Q: What does GGA-PBEsol give for an aluminum-for-boron substitution (site 2 of 3) in hP12-WB2 (1 in 32)?
A: The N(E) within ~0.4 eV of EF is 0.276 states/eV per atom.

Task: estimate the BEEF-vdW result for NiC2N2Se2 (space group C2/m).
Answer: hole effective mass mh* harmonically averaged over directions 0.789 m_0 and largest single-site spin moment (m_max) 1.286 Bohr magnetons

In experiments on undoped MgSiAs2 (I-42d), the optical gap is 1.83 eV (at an unstated temperature).
Q: What does r²SCAN+D3(BJ) give for a niobium-for-magnesium substitution in chalcopyrite MgSiAs2 (space group I-42d) (1 in 16)?
A: The calculated largest energy gap near the Fermi level is 0.759 eV and the calculated HOMO-LUMO gap is 0.000 eV.

Task: estimate the HSE result for Pb substituting for Y in YAlO3 (space group Pnma) (1 in 8).
Answer: calculated largest energy gap near the Fermi level 4.470 eV, calculated HOMO-LUMO gap 1.058 eV, cell spin magnetic moment 1 Bohr magnetons and largest single-site spin moment (m_max) 0.220 Bohr magnetons

Task: estimate the r²SCAN result for Ti8V4PdAu3 (space group Cm).
Answer: density ρ 8.608 g cm⁻³, average nearest-neighbor distance ⟨dNN⟩ 2.551 Å, unit cell dimension a 9.947 Å, lattice parameter b 9.998 Å, lattice parameter c 7.030 Å and β (conventional cell) 134.9 °

Q: What does mBEEF give for the (010) surface of HgAg2SiSe3Te (space group Cm) (16.7 Å film)?
A: The EA is 4.95 eV.

Task: estimate the GGA-PBEsol result for a silver-for-germanium substitution in lithium niobate-type ZnGeO3 (1 in 8).
Answer: cell spin magnetic moment 1 Bohr magnetons and largest single-site spin moment (m_max) 0.348 Bohr magnetons

Task: estimate the PBEsol+DMFT result for a (110) film of Fe4CoAl (about 8 Å thick, with Ga for the outermost Al).
Answer: calculated band gap 0.00 eV